DFT results

compound  symmetry  system  observed  method  remark  result
NbAl2Mn3  P4/mmm  on the lattice of HfAl2Mn3  -  r²SCAN  -  mean distance to the nearest neighbour 2.704 Å; mean distance from the Nb site to its 14 nearest neighbours 2.903 Å
titanium aluminide (TiAl)  P21/m, No. 11  -  TiAl (P4/mmm): band gap 0 eV (metallic, no gap)  r²SCAN+rVV10+SOC  -  theoretical band gap 0.00 eV
strontium monosilicide (SrSi)  R-3m, No. 166  -  SrSi (Cmcm): volume 27.64 Å³/atom (diffraction)  GGA-PBEsol  -  volume 29.5 Å³/atom
SnSbSe3  R-3, No. 148  -  -  PBEsol+D3(BJ)  -  volume 25.7 Å³/atom
Al2Mo  Pmmn, No. 59  -  -  HSE  -  density of states within about 0.2 eV of the Fermi level 0.264 states/eV per atom
Zr2Hf2Sc  C2/m, No. 12  -  -  r²SCAN+rVV10  -  energy of formation 0.07 eV/atom
AuSiP2  P-4m2, No. 115  -  -  DFT-LDA  -  elastic constant C13 95.42 GPa; elastic constant C33 182.4 GPa; elastic constant C44 55.73 GPa; Poisson's ratio (Hill average) 0.347; longitudinal speed of sound in a polycrystal 4.991 km/s; transverse speed of sound in a polycrystal 2.413 km/s
VCuCdO4  Cm, No. 8  -  -  DFT-LDA  doubtful: it includes the strain energy of another functional's geometry  energy of formation -1.61 eV/atom
Cu3Pd  Cmcm, No. 63  on the lattice of PdZn3  -  SG4  -  density of states within about 0.2 eV of the Fermi level 0.366 states/eV per atom
ZnAt2  P-3m1, No. 164  -  -  BEEF-vdW  without LO-TO splitting  top optical phonon 136 cm-1
Ni2Ti  Cmcm, No. 63  -1% uniaxial strain along [010]  -  HSE  doubtful: the average over energy may be far from the value at the Fermi level itself, and can even change the other way  density of states within about 0.2 eV of the Fermi level 0.491 states/eV per atom
AlCuCsF6  C2, No. 5  -  -  GGA-PBEsol  -  shear modulus (Hill average) 14.73 GPa; Young's modulus (Hill average) 38.96 GPa; largest spin moment on one atom 0.725 μB; Poisson's ratio (Hill average) 0.323; longitudinal speed of sound in a polycrystal 3.889 km/s; transverse speed of sound in a polycrystal 1.990 km/s
NiAu3  P4/mmm  -3% biaxial strain in the (001) plane  -  r²SCAN  -  lattice constant a 2.837 Å; lattice constant c 7.771 Å; density 17.25 g/cm³; mean distance to the nearest neighbour 2.691 Å; shortest distance from Au to its first shell of neighbours 2.643 Å; longest distance from Au to its first shell of neighbours 2.951 Å
tellurobismuthite (bismuth(III) telluride)  -  at 4.5 GPa  Bi2Te3 (R-3m) at ambient pressure: volume 33.87 Å³/atom (diffraction)  PET-OMAD-S+D3(BJ) (machine-learned potential)  -  volume 29.1 Å³/atom
AlGaBAs3  P3m1, No. 156  at 5 GPa  -  r²SCAN  without LO-TO splitting  top optical phonon 660 cm-1
Heusler AlCo2Ta  -  -1.5% uniaxial strain along [110]  unstrained AlCo2Ta (L2_1, Fm-3m): saturation moment per atom 0.375 μB  HSE  -  net moment 0.50 μB/atom
CuKO  Cmcm, No. 63  -  -  r²SCAN+D3(BJ)-ATM  -  static permittivity 9.2
CdPb3Te3S  Pmmm, No. 47  -  -  r²SCAN+rVV10+SOC  doubtful: the cell and its end members may not have kept one structure  energy of mixing from Pb3CdS4 and Pb3CdTe4 in the Pmmm structure 22.65 meV/atom
WZn3N4  I-42m, No. 121  -  -  GGA-PBEsol  -  shear modulus (Hill average) 63.09 GPa; Young's modulus (Hill average) 167.7 GPa; elastic constant C11 222.4 GPa; elastic constant C12 133.1 GPa; elastic constant C13 135.9 GPa
Cd2SrO3  P-3m1, No. 164  -  -  MACE-MPA-0 (machine-learned potential)  -  energy of formation -1.71 eV/atom
Pt2MnMgSr  I-4m2, No. 119  -  -  r²SCAN  not the ground state  volume 21.0 Å³/atom
Ga2Rh2Ge  P-3m1, No. 164  on the lattice of Co2Ga2Ge  -  r²SCAN  -  lowest optical phonon at the zone centre (negative if imaginary) 154.0 cm⁻¹
InHf  P21/m, No. 11  -  -  BLYP  -  density of states within about 0.2 eV of the Fermi level 0.822 states/eV per atom; mean Fermi velocity 3.992 10⁵ m/s
eta-Hf3N2  R-3m, No. 166  -  -  rVV10  -  volume 14.3 Å³/atom
Sc4GaN5  Immm  -  -  PET-OMAD-S (machine-learned potential)  doubtful  mean lattice thermal conductivity at 300 K 7.024 W/(m K); mean lattice thermal conductivity at 300 K with a single isotope of each element 7.035 W/(m K)
Al5N3As2  Cm, No. 8  -  -  GGA-PBEsol  -  density of states within about 0.2 eV of the Fermi level 0.089 states/eV per atom
Bi2Ba2O5  Ima2, No. 46  on the lattice of Ba2In2O5  -  HSEsol+SOC  -  theoretical band gap 0.00 eV
AuAgBa2O4  C2/m, No. 12  +2.25% shear strain between [100] and [001]  -  PBE0+SOC  -  lowest optical phonon at the zone centre (negative if imaginary) 45.41 cm⁻¹
RhKTe2  P-3m1, No. 164  -  -  rev-vdW-DF2  -  lowest optical phonon at the zone centre (negative if imaginary) 95.22 cm⁻¹
Al2PtNi2Ca  Cmmm, No. 65  -  -  GGA-PBEsol  -  energy of formation -0.69 eV/atom
Nb3SeTe8  C2/m, No. 12  -  -  rVV10  -  volume 29.0 Å³/atom
In2NiPd  Fm-3m, No. 225  -  -  HSE12s  without LO-TO splitting  top optical phonon 156 cm-1